First-principles data

* CsInF3 [Fm-3m]: DD-r2SCANH with spin-orbit coupling calculated energy gap 5.7 eV
* NdIr$_{6}$B$_{2}$C [I4/mmm, tetragonal]: r2SCAN+rVV10 (remark: 4f levels left out) calculated energy gap 0.0 eV
* CaCdO2 [R-3m]: DD-r2SCANH with spin-orbit coupling calculated energy gap 4.4 eV; vs observed: Cd0.5Ca0.5O (alloy, Fm-3m): optical gap = 2.83 eV
* BeAl$_{2}$Se$_{4}$ (beryllium aluminum selenide) [I-4, tetragonal]: HSEsol calculated energy gap 3.1 eV
* CaRu$_{4}$O$_{8}$ (calcium ruthenium oxide) [I4/m, tetragonal]: r²SCAN calculated energy gap 0.0 eV
* LiAuF$_{4}$ (lithium gold fluoride) [C2/m, monoclinic]: G0W0 with spin-orbit coupling calculated energy gap 6.2 eV
* Ca$_{3}$C$_{2}$O$_{5}$(SO$_{4}$)$_{2}$ [P2, monoclinic]: HSE06 calculated energy gap 7.1 eV
* cubic ScF$_{3}$: r2SCAN+rVV10 calculated energy gap 7.0 eV